Calculations on Na3Ir3Se5S (Cm) with PBEsol (remark: doubtful) yield a m_e* of 0.28 m_0.

Calculations on orthorhombic YTiB4 (Immm, No. 71) with mBEEF yield a volume per atom of 10.3 Å3/atom.

Calculations on orthorhombic RhB2 (Pmmn, No. 59) with r2SCAN yield a volume per atom of 9.2 Å3/atom.

With r²SCAN+rVV10, we obtain for CuIn2Cl4 (C2/m) a heat of formation of -0.94 eV/atom.

With SevenNet-l3i5 (machine-learned potential), we obtain for monoclinic barium thiosilicate (P21/m, No. 11) a shear modulus (VRH average) of 11.06 GPa, a VRH Young's modulus of 28.35 GPa, a maximum phonon frequency at Γ (simulation cell) of 499.2 1/cm, a Poisson's ratio (Voigt–Reuss–Hill average) of 0.282, a polycrystalline longitudinal elastic wave velocity v_l of 3.181 km/s and a polycrystalline transverse sound velocity of 1.754 km/s.

With SOGGA, we obtain for monoclinic BaSr2LaO4 (Cm, No. 8) a volume per atom of 17.5 Å3/atom.

Calculations on LiSc2AuO2Te2 (P-4m2) with MACE-MPA-0 (machine-learned potential) yield a volume per atom of 18.2 Å3/atom.

With mBJ, we obtain for cubic Zr3GeO8 (P-43m, No. 215) a m_e* of 3.46 m_0.

Calculations on monoclinic ordered Hg0.25Zn0.75S0.5Se0.5 (Pm, No. 6) (+1% strain applied along the [100] axis) with PBEsol yield a volume per atom of 22.3 Å3/atom.

Calculations on monoclinic LaZn2Ge2 (C2/m, No. 12) with PBEsol yield a volume per atom of 19.3 Å3/atom.

Calculations on orthorhombic P2Te5 (Fdd2, No. 43) with optPBE-vdW (remark: doubtful: it relaxed to a cell whose proportions differ from the given one's by over 8%) yield a volume per atom of 40.3 Å3/atom.

Calculations on hexagonal ordered GaSe0.75S0.25 (P63mc, No. 186) (-1.2% isotropic strain within the (0001) plane) with r²SCAN+D3(BJ) yield a computed energy gap of 1.69 eV.

Calculations on orthorhombic Li2SOH2 (Pmn21, No. 31) with PBEsol yield a volume per atom of 10.7 Å3/atom.

With WC, we obtain for orthorhombic Al3PAsSb (C2221, No. 20) (remark: doubtful) a m_e* of 0.30 m_0.

With LDA, we obtain for cubic TiRuIrGa (F-43m, No. 216) an incompressibility of 269 GPa.

Calculations on MnPSe (Pmn21) with HISS yield a computed minimum vertical band gap of 0.890 eV and a directionally averaged hole effective mass (harmonic mean) of 0.390 m_0.

With HSE12s, we obtain for Sr2Ga2Al (Immm) an average DOS within approximately ±0.2 eV of the Fermi level of 0.544 states/eV per atom.

With BEEF-vdW, we obtain for monoclinic H2CdO2 (Cm, No. 8) (+1% isotropic strain within the (001) plane) a volume per atom of 10.9 Å3/atom. When unstrained H2CdO2 (Cm) is measured, the volume is 9.85 Å³/atom (diffraction).

Calculations on orthorhombic ordered Zn0.75Cd0.25Te (Amm2, No. 38) with PBEsol yield a computed energy gap of 1.04 eV.

With SevenNet-0 (machine-learned potential), we obtain for triclinic Tl2SiSe3 (P-1, No. 2) a lowest optical phonon frequency at Γ (imaginary shown as negative) of 19.13 1/cm.

With LDA, we obtain for 1T-palladium ditelluride (-0.75% strain applied along the [0001] axis) (remark: without LO-TO splitting) a highest-frequency Γ mode without LO–TO splitting of 189 1/cm.

Calculations on orthorhombic VNi3 (Fmmm, No. 69) with HSE06 yield a volume per atom of 10.8 Å3/atom. Measurements on VNi3 (I4/mmm) find a volume of 11.31 Å³/atom (diffraction).

Calculations on orthorhombic W2NbIr (Ama2, No. 40) with r²SCAN+D3(BJ)-ATM yield a volume per atom of 15.9 Å3/atom.

Calculations on orthorhombic lanthanum orthoantimonate (Cmmm, No. 65) with r2SCAN yield a heat of formation of -2.45 eV/atom.

With HSE06, we obtain for trigonal InB3N3As (P3m1, No. 156) (remark: doubtful: it relaxed to a cell whose proportions differ from the given one's by over 8%) a computed energy gap of 0.00 eV.

With PBEsol, we obtain for cubic PtAl3 (Pm-3m, No. 221) an average DOS within approximately ±0.2 eV of the Fermi level of 0.437 states/eV per atom, an avg. Fermi velocity v_F of 6.767 10⁵ m/s, a Drude ħω_p (rms average over x, y and z) of 7.302 eV and a bulk resistivity × MFP, directional mean of 7.993 10⁻¹⁶ Ω m².

With PBEsol, we obtain for ScInO3 (R-3) a lowest optical phonon frequency at Γ (imaginary shown as negative) of 138.4 1/cm, a direction-averaged optical dielectric constant of 4.770, an orientation-averaged phonon thermal conductivity at 300 K of 10.36 W/m·K, a lattice contribution to the thermal conductivity normal to the c axis at 300 K of 10.44 W/m·K, a c-axis lattice thermal conductivity at 300 K of 10.19 W/m·K and an orientation-averaged phonon thermal conductivity at 300 K for isotopically pure material of 10.36 W/m·K.

With PBEsol, we obtain for orthorhombic Sn2HfSiO8 (Imm2, No. 44) (remark: without LO-TO splitting) a highest-frequency Γ mode without LO–TO splitting of 807 1/cm.

With LDA, we obtain for rhombohedral ordered Mg0.2Zn0.8Se0.6Te0.4 (R3m, No. 160) (+2% isotropic strain within the (0001) plane) a strain energy of 6.850 meV/atom and a mean in-plane stress (negative in compression) of 2.123 GPa.

Calculations on tetragonal Sc4SbS4 (I4/m, No. 87) (same cell size and shape as Sc4AsS4) with TM yield an average DOS within approximately ±0.2 eV of the Fermi level of 0.259 states/eV per atom.

Calculations on rhombohedral NiRhF6 (R-3, No. 148) (-1.2% isotropic strain within the (0001) plane) with sX-LDA yield a largest local spin magnetic moment μ_spin of 1.846 μB.

With vdW-DF2, we obtain for rhombohedral CsNdO2 (R-3m, No. 166) (at p = 2 GPa) a volume per atom of 20.9 Å3/atom. In experiments on CsNdO2 (P63/mmc) at ambient pressure, the volume is 20.03 Å³/atom (diffraction).